{"formula": "Al3PSb2", "sg": "P3m1", "xc": "HISS+SOC", "V/N [Å³ per atom]": 26}
{"formula": "monoclinic Pt₈AgAu", "sg": "P2/m", "xc": "OFR2", "V/N [Å³ per atom]": 15}
{"formula": "anti-K2NiF4-type Ca₄Bi₂O", "xc": "PET-MAD-S 1.6 (machine-learned potential)", "V/N [Å³ per atom]": 26}
{"formula": "C15b HfNi₅", "xc": "rMS-RPBEl", "V/N [Å³ per atom]": 12}
{"formula": "δ′-NbN", "experimental value": "volume = 10.55 Å³/atom (diffraction)", "xc": "HSE06", "V/N [Å³ per atom]": 10}
{"formula": "hexagonal CaCu₃B", "sg": "P6̄m2", "xc": "PBEsol", "V/N [Å³ per atom]": 14}
{"formula": "hexagonal Ni₂InSn", "sg": "P6̄m2", "xc": "LDA", "V/N [Å³ per atom]": 16}
{"formula": "chalcopyrite CdSnAs₂", "xc": "r2SCAN+rVV10", "V/N [Å³ per atom]": 28}
{"formula": "LiCu2Si", "sg": "Fm-3m", "experimental value": "volume = 12.04 Å³/atom (diffraction)", "xc": "PET-OMAD-S (machine-learned potential)", "V/N [Å³ per atom]": 11}
{"formula": "Hf3Se5Te", "sg": "P3m1", "xc": "BEEF-vdW", "V/N [Å³ per atom]": 28}
{"formula": "tetragonal Rh₆CuNiAl₄", "sg": "I4/mmm", "xc": "r2SCAN", "V/N [Å³ per atom]": 13}
{"formula": "Al2NP", "sg": "P3m1", "xc": "PBEsol", "V/N [Å³ per atom]": 15}
{"formula": "trigonal Be₂PbS₃", "sg": "P3̄m1", "xc": "r2SCAN+D3(BJ)", "V/N [Å³ per atom]": 16}
{"formula": "tetragonal CSi₉", "sg": "I4̄", "xc": "LDA", "V/N [Å³ per atom]": 17}
{"formula": "cubic NaAg₃HfS₄", "sg": "P4̄3m", "xc": "r2SCAN+D3(BJ)", "V/N [Å³ per atom]": 25}
{"formula": "monoclinic Na₂BiInTe₄", "sg": "P2/m", "xc": "SevenNet-0 (machine-learned potential)", "V/N [Å³ per atom]": 32}
{"formula": "monoclinic CaBiSbF₈", "sg": "Cm", "xc": "r2SCAN+D3(BJ)", "V/N [Å³ per atom]": 15}
{"formula": "tetragonal Mg₄IrCu", "sg": "I422", "case": "external pressure of 7.5 GPa", "xc": "AM05", "V/N [Å³ per atom]": 16}
{"formula": "hexagonal Ba₃B₂Sn₃O₁₂", "sg": "P6̄2m", "xc": "PBEsol", "V/N [Å³ per atom]": 14}
{"formula": "cubic SrCaPtZn", "sg": "F4̄3m", "xc": "HISS+SOC", "V/N [Å³ per atom]": 25}
{"formula": "orthorhombic BaCaBeSb₂", "sg": "Cmc2₁", "case": "external pressure of 1 GPa", "xc": "HSE06", "V/N [Å³ per atom]": 29}
{"formula": "CaLa3Fe4C4", "sg": "I4mm", "xc": "HSEsol", "V/N [Å³ per atom]": 17}
{"formula": "NaCuC2", "sg": "P4/mmm", "xc": "HSE06", "V/N [Å³ per atom]": 18}
{"formula": "orthorhombic NbPt", "sg": "Pmma", "xc": "PBEsol", "V/N [Å³ per atom]": 16}